Computed values

When calcite-type CoCO₃ is calculated with PBEsol, the volume is 9.0 A^3/atom. Measurements on it find a volume of 9.37 Å³/atom (diffraction).
We ran PBEsol on Mo₂CoNiSi₂ (R-3m) (+2% biaxial strain in the (0001) plane) and found that its volume is 14.5 A^3/atom.
When Ti₃Co₂Al₂ (C2/m) is calculated with PBEsol, the minimum first-shell coordination distance d_min of Al is 2.465 angstrom and the distance from aluminum to the furthest atom in its first coordination sphere is 3.188 angstrom.
We ran PBE on TbNi₉In₂ (P4/mbm) and found that its volume is 13.6 A^3/atom.
When CsCu₃S₂ (P-3m1) (-3% uniaxial strain along [1-100]) is calculated with PBE+D3+SOC, the orientationally averaged effective hole mass (harmonic average) is 0.717 m_0.
We ran PBE on Ho₂DyMn (Pnma) and found that its volume is 26.3 A^3/atom.
We ran WC on a 2D sheet of Hf₂VSe₆ (-1% biaxial strain in its plane) and found that its WF is 5.47 eV.
We ran GFN1-xTB (tight binding) on C₂Si (P3m1) (remark: without LO-TO splitting) and found that its highest Γ-point phonon frequency is 1077 1/cm.